Formula  Space group  Case  measured  Functional  Result
intermetallic AlWCo6  P-6m2, No. 187  -  -  PBE  density 10.14 g/cm3; ⟨d_NN⟩ 2.502 Å; lattice parameter along the a axis 5.095 Å; cell length c 4.112 Å; average distance from the Al site to its 12 nearest neighbors 2.539 Å
rock-salt NbC  Fm-3m  +1.5% biaxial strain in the (001) plane  unstrained NbC (face-centred cubic, Fm-3m): density 7.85 g/cm³ (theoretical density)  PBE  density 7.580 g/cm3; ⟨d_NN⟩ 2.227 Å; minimum first-shell distance around Nb 2.227 Å; largest Nb–ligand distance in the first coordination shell 2.272 Å; strain along the (001) plane normal -0.503 %
K2PbO3 (potassium lead oxide)  Cmcm, No. 63  -  -  PBEsol  density 4.941 g/cm3; ⟨d_NN⟩ 2.257 Å; lattice parameter along the a axis 10.47 Å; b lattice parameter 7.131 Å; cell length c 6.002 Å; average distance from the K site to its 5 nearest neighbors 2.798 Å
NaLiTe2  P63/mmc  -  -  PBEsol  density 4.319 g/cm3; ⟨d_NN⟩ 2.988 Å; lattice parameter along the a axis 4.775 Å; cell length c 11.11 Å; average distance from the Te site to the atoms in its nearest-neighbour shell 2.890 Å
RbHf2PCl6  P4/mmm  -  -  PBEsol  density 4.722 g/cm3; ⟨d_NN⟩ 2.651 Å; lattice parameter along the a axis 4.917 Å; cell length c 9.981 Å; average distance from the Hf site to its 6 nearest neighbors 2.483 Å
LiVSe2  R-3m  -  -  PBEsol  density 5.029 g/cm3; ⟨d_NN⟩ 2.579 Å; lattice parameter along the a axis 3.637 Å; cell length c 18.66 Å; average distance from the Li site to its 6 nearest neighbors 2.685 Å
HgF2  Fm-3m  -  a = 5.54 Å (fluorite type)  PBE  density 8.782 g/cm3; ⟨d_NN⟩ 2.447 Å; lattice parameter along the a axis 5.651 Å; average distance from the Hg site to its 8 nearest neighbors 2.447 Å
Cs2PtF6  P-3m1  -  a = 6.22, c = 5.01 Å (trigonal)  PBE  density 5.198 g/cm3; ⟨d_NN⟩ 2.247 Å; lattice parameter along the a axis 6.350 Å; cell length c 5.260 Å; average distance from the Cs site to its 12 nearest neighbors 3.263 Å
NaSbTe2  R-3m, No. 166  -  NaSbTe2 (cubic, Fm-3m): density 5.24 g/cm³ (X-ray density, metastable, quenched)  PBEsol  density 5.367 g/cm3; ⟨d_NN⟩ 3.101 Å; lattice parameter along the a axis 4.356 Å; cell length c 22.59 Å; average distance from the Na site to its 6 nearest neighbors 3.228 Å
LaBiAl2O6 (lanthanum bismuth aluminum oxide)  I-42m, No. 121  -  -  PBEsol  density 7.702 g/cm3; ⟨d_NN⟩ 2.016 Å; lattice parameter along the a axis 5.311 Å; cell length c 7.610 Å; average distance from the Bi site to its 8 nearest neighbors 2.554 Å
MgCd2Se3 (magnesium cadmium selenide)  P3m1, No. 156  P3m1 site ordering, fraction of unlike pairs = 17%  -  PBE  density 4.662 g/cm3; ⟨d_NN⟩ 2.644 Å; lattice parameter along the a axis 4.345 Å; cell length c 21.18 Å
VMoS4 (vanadium molybdenum sulfide)  P-6m2, No. 187  -  -  PBE+D3(BJ)  density 4.514 g/cm3; ⟨d_NN⟩ 2.372 Å; lattice parameter along the a axis 3.146 Å; cell length c 11.81 Å; average distance from the V site to its 6 nearest neighbors 2.347 Å
In2TeN  Imma, No. 74  -  -  r2SCAN  density 5.380 g/cm3; ⟨d_NN⟩ 2.409 Å; lattice parameter along the a axis 6.440 Å; b lattice parameter 6.997 Å; cell length c 10.17 Å; average distance from the N site to its 2 nearest neighbors 2.218 Å
NaCuClI  R3m, No. 160  at a pressure of 2 GPa  -  PBE  density 4.020 g/cm3; ⟨d_NN⟩ 2.498 Å
Ca2Nb2O7  Fd-3m  -0.5% biaxial strain in the (110) plane  unstrained Ca2Nb2O7 (phase not stated): density 4.496 g/cm³ (from XRD lattice parameters)  PBEsol  density 4.491 g/cm3; ⟨d_NN⟩ 2.042 Å; minimum first-shell distance around Ca 2.244 Å; largest Ca–ligand distance in the first coordination shell 2.250 Å; strain along the (110) plane normal 0.298 %
Pb2Sb2O5  P-3m1  -  -  rev-vdW-DF2  density 8.182 g/cm3; ⟨d_NN⟩ 2.421 Å; lattice parameter along the a axis 3.589 Å; cell length c 13.43 Å; average distance from the Pb site to its 6 nearest neighbors 2.586 Å
HfSn2N4  Pm  -  -  PBE  density 6.718 g/cm3; ⟨d_NN⟩ 2.055 Å; lattice parameter along the a axis 8.538 Å; b lattice parameter 3.496 Å; cell length c 8.781 Å; lattice parameter β (conventional cell) 117.1 degrees
Ba2YBiO6 (barium yttrium bismuth oxide)  P4/mmm, No. 123  P4/mmm site ordering, fraction of unlike pairs = 33%  -  PBEsol  density 6.969 g/cm3; ⟨d_NN⟩ 2.279 Å
HfNb  C2/m  -  -  PBEsol  density 11.69 g/cm3; ⟨d_NN⟩ 2.811 Å; lattice parameter along the a axis 10.14 Å; b lattice parameter 4.728 Å; cell length c 5.914 Å; lattice parameter β (conventional cell) 125.3 degrees
Sc2YN3 (scandium yttrium nitride)  I4/mmm, No. 139  -  -  LDA  density 5.078 g/cm3; ⟨d_NN⟩ 2.198 Å; lattice parameter along the a axis 3.248 Å; cell length c 13.69 Å; average distance from the Y site to its 6 nearest neighbors 2.317 Å
intermetallic Fe3IrPt3Ni  P2/m, No. 10  -  -  PBEsol  density 15.73 g/cm3; ⟨d_NN⟩ 2.576 Å; lattice parameter along the a axis 4.622 Å; b lattice parameter 2.666 Å; cell length c 8.725 Å; lattice parameter β (conventional cell) 99.69 degrees
PbSn3Se8 (lead tin selenide)  Cmmm, No. 65  -  -  PBEsol  density 5.869 g/cm3; ⟨d_NN⟩ 2.682 Å; lattice parameter along the a axis 9.091 Å; b lattice parameter 9.176 Å; cell length c 8.106 Å; average distance from the Se site to its 3 nearest neighbors 2.728 Å
In3AlB2N6  Cm, No. 8  -  -  rev-vdW-DF2  density 5.413 g/cm3; ⟨d_NN⟩ 1.753 Å; lattice parameter along the a axis 12.38 Å; b lattice parameter 2.969 Å; cell length c 8.955 Å; lattice parameter β (conventional cell) 117.2 degrees
antiperovskite La3AlN  -  -  a = 5.09 Å (X-ray diffraction)  PBEsol  density 5.987 g/cm3; ⟨d_NN⟩ 2.721 Å; lattice parameter along the a axis 5.026 Å; average distance from the Al site to its 12 nearest neighbors 3.554 Å